Simulation summary

crystal; space group; case; method; remark; result; observed
ferroelectric lithium tantalate; R3c; -; rev-vdW-DF2; -; "computed largest Eg near the Fermi energy 3.817 eV; computed energy of the lowest unoccupied state relative to the highest occupied state 3.817 eV"; optical gap = 4.7 eV (near-stoichiometric ferroelectric LiTaO3, UV-visible-NIR absorption)
CsLiBr₂ (100) surface; P4/nmm; 15.7 Å slab; PBE+D3; -; E_vac − E_VBM 6.01 eV; -
LiCuO; I4/mmm; -; DFT (PBE); -; "lattice parameter a 8.512 Å; unit-cell edge length c 3.873 Å; volumetric mass density 4.094 g/cm^3; average nearest-neighbor distance ⟨dNN⟩ 1.899 Å; shortest interatomic distance d_min 1.864 Å"; a = 8.514, c = 3.809 Å (diffraction)
WRu₃; P6₃/mmc; -; rVV10; -; DOS near EF (about ±0.2 eV) 1.033 states/eV per atom; -
AlGaCl₆; C2; atomically thin sheet, 1 ML; PBE0@PBE; -; computed Eg 6.11 eV; -
NaBH₈O₇; P-1; neutral point defect V_H (site 2 of 8), 34-atom simulation cell, with respect to the elemental phases; DFT (LDA); doubtful: it includes the strain energy of another functional's geometry; defect formation energy 3.48 eV; -
Hg₂ZnS₂Se (11-20) surface; P3m1; 6.2 Å slab; PET-OMat-S+D3(BJ) (machine-learned potential); -; surface energy 0.38 J/m^2; -
Ni3Sb; Pmmn; -; PET-OMat-S (machine-learned potential); -; mean atomic volume 12.9 Å³/atom; volume = 13.02 Å³/atom (diffraction)
AlInB₄N₆; Cm; -; PET-MAD-S 1.6 (machine-learned potential); -; formation energy from the elements -1.02 eV/atom; -
Hf₂SnSiO₈; Pmm2; -; RPBE; doubtful; hole eff. mass (directional harmonic avg.) 2.598 m₀; -
Ca2AsH; P4/mmm; neutral As interstitial, 32-atom cell; hybrid DFT (HSE06); doubtful: the moment doesn't fit the electron count, so bands are partly filled on this k-mesh; "computed largest Eg near the Fermi energy 0.774 eV; computed energy of the lowest unoccupied state relative to the highest occupied state 0.000 eV; net magnetic moment of the simulation cell (spin only) 0.750 μB; maximum spin magnetic moment on a single atom 0.166 μB"; -
In₂CS; R3m; point defect Zn_In (4-fold site), sublattice concentration 1/14; DFT (PBEsol); doubtful: a missing or small moment may come from starting with too little spin, or none; "net magnetic moment of the simulation cell (spin only) 0.000 μB; maximum spin magnetic moment on a single atom 0.000 μB"; -
GeSc₂Se₂Te₂ (010) surface; Imm2; 8.7 Å slab; DFT (PBE); -; surface energy 0.24 J/m^2; -
ZnPTe₃; C2/m; atomically thin sheet, 1 ML; optB88-vdW; -; E_vac − E_VBM 5.11 eV; -
Ru₂GeSi; -; (100) slab, thickness ≈ 10 Å, Pb substituted for the outermost Ge; DFT (PBE); -; DOS near EF (about ±0.2 eV) 0.842 states/eV per atom; -
TiCo₃; -; (111) slab, thickness ≈ 8 Å, Pt substituted for the outermost Co; DFT (PBEsol); -; "average nearest-neighbor distance ⟨dNN⟩ 2.463 Å; thickness between the outermost atoms 6.665 Å; minimum distance d_min from a substitution site to any atom in the rest of the slab 2.543 Å"; -
In₂AlP₃; P-3m1; neutral point defect V_In, 24-atom simulation cell, with respect to the elemental phases; PET-MAD-S 1.6 (machine-learned potential); -; defect formation energy 2.82 eV; -
GaAlN2; P3m1; -; DFT (r2SCAN); -; mean atomic volume 10.9 Å³/atom; -
Cs₂ClBr; P4/mmm; point defect Te_Br, +1.2% biaxial strain in the (001) plane, 1/8 doping; DFT (PBEsol); -; "lattice parameter a 4.203 Å; unit-cell edge length c 8.380 Å; doped-site bond distance d_avg, averaged over the 14 nearest neighbours 3.955 Å; volumetric strain based on volume per atom 1.241 %"; -
monoclinic KO₃Cl; -; -; HSE06@PBE; -; "computed largest Eg near the Fermi energy 7.276 eV; computed energy of the lowest unoccupied state relative to the highest occupied state 7.276 eV"; band gap = 8.0 eV (reflection and photoemission yield spectra)
4H-SnS2; P63mc; sheet, 2 layers; DFT (LDA); -; E_vac − E_VBM 6.88 eV; SnS2 (P-3m1): ionisation energy = 6.44 eV (single crystal, 300 K, slight surface contamination, possible band bending, XPS)
KF; Fm-3m; (001) surface, 5.4 Å film; DFT (PBE); -; "average nearest-neighbor distance ⟨dNN⟩ 2.657 Å; slab thickness d between the centres of the outermost atoms 2.698 Å; shortest interatomic distance d_min 2.657 Å"; -
Ba₂LaTaO₆ (010) surface; C2/m; 12.3 Å slab; DFT (PBEsol); -; E_vac − E_VBM 4.62 eV; -
CdCl2-type nickel chloride; R-3m; atomically thin sheet, 2-layer-thick film; PBE+D2; -; E_vac − E_VBM 6.47 eV; -
PtPdNi₂SiGe₃; Pm; -; MACE-MPA-0 (machine-learned potential); -; incompressibility 129 GPa; -
La₂O₃ (lanthanum oxide); P-3m1; (0001) surface plane, 5.9 Å slab; DFT (LDA); -; E_vac − E_VBM 5.82 eV; -
NiCu₂ (010) surface; Immm; 14.1 Å slab; EAM (force field); -; surface energy 2.45 J/m^2; -
B1 magnesium selenide; -; -; PET-OMAD-S (machine-learned potential); -; mean atomic volume 20.2 Å³/atom; -
Ti8Si7Ge; C2/m; -; DFT (PBEsol); -; "lattice parameter a 8.322 Å; lattice constant b 7.246 Å; unit-cell edge length c 7.582 Å"; -
TiMo; C2/m; -; PET-OMat-S (machine-learned potential); -; mean atomic volume 16.2 Å³/atom; -
GeSi₂N₄; Pm; point defect O_N (site 4 of 8), sublattice concentration 1/16; MACE-MPA-0 (machine-learned potential); -; substitution energy E_sub -1.79 eV; -
HfZrP₂ICl; -; atomically thin sheet; DFT (PBE); -; electron affinity 4.45 eV; -